Simulation summary

Within HSE06@PBE, an orthorhombic ZnGeN2(100) slab (space group Pna21, orthorhombic) (film thickness 5.4 Å) is found to have an electron affinity (EA) of 3.78 eV.

Within DFT (r2SCAN), Sr3GaP3 (space group Cmce, orthorhombic) is found to have a calculated largest energy gap near the Fermi level of 0.966 eV and a calculated HOMO-LUMO energy gap ΔEHL of 0.966 eV.

Within PBE+D3(BJ), Hf substituting for Zr in Zr2TiSnN4Cl4 (space group Fmm2) (1 in 6) is found to have an a-axis lattice constant of 6.973 Å, a unit cell dimension b of 8.103 Å, a lattice parameter c of 16.11 Å, a mean distance between the dopant and its 4 nearest neighbours of 2.126 Å and a relative variation of the volume per atom of -0.097 %.

A 2D sheet of Sb2Se2Te (space group R-3m, rhombohedral) (3-layer slab) was studied in PBE+D3(BJ), where its electron affinity (EA) equals 4.69 eV.

Nb_Ta^0 in ordered Ta0.4Nb0.6N (space group P-6m2, hexagonal) (40 atoms/cell) was studied in DFT (r2SCAN), where its electronic DOS in a window of about ±0.4 eV centered on the Fermi energy equals 0.076 states/eV per atom.

A 2D sheet of CrOBr was studied in DFT (PBEsol), where its electron affinity (EA) equals 4.64 eV.

Al_Ni^0 (12-fold site) in BeNi3Al2 (space group Cmmm, orthorhombic) (24-atom supercell, elemental reference states) was studied in DFT (PBE), where its defect formation enthalpy ΔHf equals 1.25 eV.

The (111) surface of antifluorite Li2Te (space group Fm-3m) (11.3 Å film) was studied in r²SCAN+D3(BJ) (remark: doubtful: it includes the strain energy of another functional's geometry), where its surface formation energy equals 0.38 J/m2.

Se_Bi (next to 3 Ga and 1 In) in ordered In0.5Ga0.5Bi (space group R3m, rhombohedral) (with 12.5% selenium) was studied in DFT-LDA, where its electronic DOS in a window of about ±0.4 eV centered on the Fermi energy equals 0.217 states/eV per atom.

In_Al (site 5 of 6) in ordered AlAs0.5P0.5 (space group P3m1, trigonal) (1/18 substitution) was studied in HSE06@PBE, where its calculated largest energy gap near the Fermi level equals 1.760 eV and its calculated HOMO-LUMO energy gap ΔEHL equals 1.760 eV.

N substituting for O (site 3 of 5) in Sc2GeSiO7 (space group Cm) (14.3% N) was studied in DFT (r2SCAN), where its unit cell dimension b equals 8.694 Å, its lattice parameter c equals 4.875 Å, its mean distance between the dopant and its 2 nearest neighbours equals 1.728 Å and its relative variation of the volume per atom equals 2.219 %.

a HfSnO4(010) slab (space group P21/m, monoclinic) (film thickness 7.0 Å) was studied in PBE0@PBE, where its calculated minimum direct band gap equals 5.325 eV.

AuCuCd2Pb2 (space group F222, orthorhombic) was studied in PET-MAD-S 1.6 (machine-learned potential), where its polycrystalline shear modulus in the Voigt-Reuss-Hill approximation equals 11.00 GPa and its Hill-averaged Young's modulus equals 31.14 GPa.

Within DFT (r2SCAN), Li_Zn in ordered CsMg0.5Zn0.5F3 (space group Fm-3m, cubic) (1/4 substitution) is found to have a total magnetization of the cell of 1 μ_B and a maximum spin magnetic moment on a single atom of 0.061 μ_B.

Within HSE03, Vac_Fe^0 in daubréelite (FeCr2S4) (28 atoms/cell) is found to have a total magnetization of the cell of 10 μ_B and a maximum spin magnetic moment on a single atom of 3.750 μ_B.

A 2D sheet of 3R-WS2 (1 ML) was studied in hybrid DFT (HSE06), where its E_vac − E_VBM equals 6.06 eV. In the lab, WS2 (R3m) shows an ionisation energy of 5.74 eV (film, 1 layer).

a Pt2NiTe3(001) slab (space group C2/m, monoclinic) (film thickness 7.6 Å) was studied in DFT (PBEsol), where its average distance from each atom to its closest neighbor equals 2.487 Å and its slab thickness between the outermost nuclei equals 7.288 Å.

C substituting for N (site 3 of 8) in GeSi5N8 (space group Pm) (1 in 16) was studied in DFT (PBE), where its a-axis lattice constant equals 7.752 Å, its unit cell dimension b equals 2.976 Å, its lattice parameter c equals 7.745 Å, its mean distance between the dopant and its 3 nearest neighbours equals 1.834 Å and its relative variation of the volume per atom equals 1.259 %.

Within RPBE, the (110) surface of MnSb4 (space group C2/m) (7.9 Å film) is found to have a net magnetization of 0.69 Bohr magnetons per atom.

Within DFT (PBE), ordered Mg0.5Zn0.5SnO3 (space group R3, rhombohedral) (remark: doubtful: it includes the strain energy of another functional's geometry) is found to have a formation energy from the elements of -1.78 eV/atom.

Within HSE06@PBE, a 2D sheet of HfSSe (space group P3m1, trigonal) (2-layer slab) is found to have an electron affinity (EA) of 4.70 eV.

Within DFT-LDA, Ni2PAs (space group P-6m2) is found to have a cell volume per atom of 12.7 A^3/atom.

Within DFT (PBEsol), a wurtzite ZnTe(10-10) slab (space group P63mc, hexagonal) (film thickness 11.1 Å) is found to have a surface formation energy of 0.30 J/m2. In the lab, ZnTe (F-43m) shows a surface energy of 0.56 J/m² ((110) face, fracture energy, fracture experiments).

Within optB88-vdW, As_Zn in Li3Zn (space group Fm-3m, cubic) (1/8 substitution) is found to have an electronic DOS in a window of about ±0.4 eV centered on the Fermi energy of 0.382 states/eV per atom.

A neutral C vacancy (site 1 of 2) in GeSi9C2 (space group P1) (24-atom cell) was studied in r²SCAN+SOC, where its electronic DOS in a window of about ±0.4 eV centered on the Fermi energy equals 0.124 states/eV per atom.

Within DFT (PBEsol), a neutral Nb-on-Al antisite in A15 Nb3Al (space group Pm-3n) (32-atom cell) is found to have an electronic DOS in a window of about ±0.4 eV centered on the Fermi energy of 1.124 states/eV per atom.

Within DFT (PBE), a thortveitite-type Mg2As2O7(110) slab (film thickness 10.2 Å) is found to have an E_vac − E_VBM of 7.64 eV.

A neutral Zr-on-Ti antisite in HfZrTiN3 (space group P3m1) (under +1.5% of biaxial strain in the (0001) plane, 24-atom cell) was studied in DFT (PBEsol), where its mean radial shift ⟨Δr⟩ of the defect's first neighbours (negative if inward) equals 0.052 Å and its maximum host-atom displacement Δr_max equals 0.057 Å.

Within DFT (PBEsol), a HfZrCN(110) slab (space group P4/mmm, tetragonal) (film thickness 6.9 Å) is found to have a work function of 3.02 eV.

a Ta2BP(11-20) slab (space group R-3m, rhombohedral) (film thickness 5.0 Å) was studied in SevenNet-0 (machine-learned potential), where its surface formation energy equals 2.56 J/m2.

a TiNbCN(11-20) slab (space group P3m1, trigonal) (film thickness 4.4 Å) was studied in vdW-DF-cx, where its electronic DOS in a window of about ±0.2 eV centered on the Fermi energy equals 0.765 states/eV per atom.

a wurtzite InAs(10-10) slab (film thickness 7.5 Å) was studied in RPBE, where its calculated minimum direct band gap equals 0.858 eV. In the lab, InAs (wurtzite, P63mc) shows a band gap of 0.48 eV (nanostructure, 10 K, polarized photocurrent spectroscopy).